Simulation summary

- cubic ordered Sn0.5Ge2.5N4 in F-43m, No. 216, +1.6% [001] uniaxial strain: PBE cell volume per atom 10.9 Å3/atom
- orthorhombic Pb4SSeTe2 in Pmm2, No. 25, (010)-plane biaxial strain: +1.6%: mBJ+SOC (remark: doubtful) effective mass of electrons 0.11 mₑ
- trigonal Ag2CuSn in P3m1, No. 156: PBEsol (remark: doubtful) density of electronic states g(E) within roughly 0.2 eV on either side of the Fermi level 0.310 states/eV per atom
- rhombohedral FeNaO6Y2 in R-3, No. 148, +1.5% [0001] uniaxial strain: mBJ reciprocal of the direction-averaged inverse hole effective mass 1.219 mₑ, largest on-site spin moment 2.481 μB
- LuAl3O6 in R3, on the lattice of GaAl3O6: PBEsol average nearest-neighbor distance ⟨dNN⟩ 1.854 Å, Lu-site bond length averaged over the 6 nearest neighbours 2.175 Å
- HfTi2Ni2Si3 in Pm: LAK density of electronic states g(E) within roughly 0.2 eV on either side of the Fermi level 0.789 states/eV per atom
- tetragonal CrN in I4/mmm, No. 139: PBE+D3(BJ) cell volume per atom 9.3 Å3/atom [experiment: CrN (Fm-3m): volume = 8.92 Å³/atom (diffraction)]
- CdO4Rh2 spinel, in the ZnRh2O4 lattice: PBEsol (remark: doubtful) total (electronic + ionic) dielectric constant 11.6
- hexagonal HfSSe in P63mc, No. 186: r2SCAN (remark: doubtful: it includes the strain energy of another functional's geometry) E_f -1.46 eV atom⁻¹
- rhombohedral GaMgO4Sc in R3m, No. 160: MACE-MPA-0 (machine-learned potential) C44 68.95 GPa, Poisson's ratio (Voigt–Reuss–Hill average) 0.318, polycrystalline longitudinal sound velocity 7.570 km s⁻¹, S-wave velocity of the polycrystalline material 3.911 km s⁻¹, ΘD (elastic) 575.8 K
- monoclinic Ge3Si5Ta2W2 in Pm, No. 6: PBEsol cell volume per atom 14.5 Å3/atom
- tetragonal AlNaTe2 in I4/mcm, No. 140, +4.5% [100] uniaxial strain: PBEsol cell volume per atom 28.1 Å3/atom
- cubic C3Cr4N in Pm-3m, No. 221: PBEsol (remark: not the ground state) D_calc 6.456 g/cm³, average nearest-neighbor distance ⟨dNN⟩ 2.024 Å, unit-cell parameter a 4.049 Å, Cr-site bond length averaged over the 6 nearest neighbours 2.024 Å
- orthorhombic HfSi in Cmmm, No. 65, in the TiSi lattice: PET-OMAD-S (machine-learned potential) VRH shear modulus G 79.90 GPa, Young's modulus (Voigt–Reuss–Hill average) 216.6 GPa, Poisson's ratio (Voigt–Reuss–Hill average) 0.355, polycrystalline longitudinal sound velocity 5.407 km s⁻¹, S-wave velocity of the polycrystalline material 2.562 km s⁻¹, ΘD (elastic) 355.3 K
- Sr2TiZrO6 in P4/mmm, at 4.5 GPa: PET-OMAD-S (machine-learned potential) cell volume per atom 12.6 Å3/atom
- monoclinic ordered PtGe0.5Si0.5 in P21/m, No. 11, (010) in-plane biaxial strain of +3%, no out-of-plane cell relaxation: PBE calculated E_gap 0.00 eV
- Cd3BiSb in Cmme: PET-OMAD-S (machine-learned potential) VRH shear modulus G 5.71 GPa, Young's modulus (Voigt–Reuss–Hill average) 16.34 GPa, maximum zone-centre vibrational frequency of the computational cell 144.0 cm^-1
- monoclinic ordered Ge0.125Si0.875 in Pm, No. 6: PBEsol cell volume per atom 20.3 Å3/atom
- Sr2TiRuO6 in P4/mmm: revPBE density of electronic states g(E) within roughly 0.2 eV on either side of the Fermi level 0.336 states/eV per atom
- Ga2AlAs3 in Cc: PET-OMAD-S (machine-learned potential) E_f -0.35 eV atom⁻¹
- tetragonal O3SrTi: MACE-MPA-0 (machine-learned potential) (remark: without LO-TO splitting) maximum zone-center phonon frequency (no LO-TO splitting) 801 cm^-1 [experiment: O3SrTi (cubic perovskite, Pm-3m): highest zone-centre phonon = 546.1 cm⁻¹ (single crystal, 300 K, FTIR reflectivity)]
- cubic FNZr in F-43m, No. 216: PBEsol min. optical phonon freq. at Γ (imag. as negative) 258.6 cm^-1, ⟨ε∞⟩ 6.832, zero-frequency electronic refractive index (directional average) 2.614, optical anisotropy Δn (ne − no) 0.000
- hexagonal FLi8O5V in P63, No. 173: PBE+U cell volume per atom 9.9 Å3/atom
- cubic BK2O4Sc in F-43m, No. 216: HSE06 calculated E_gap 4.42 eV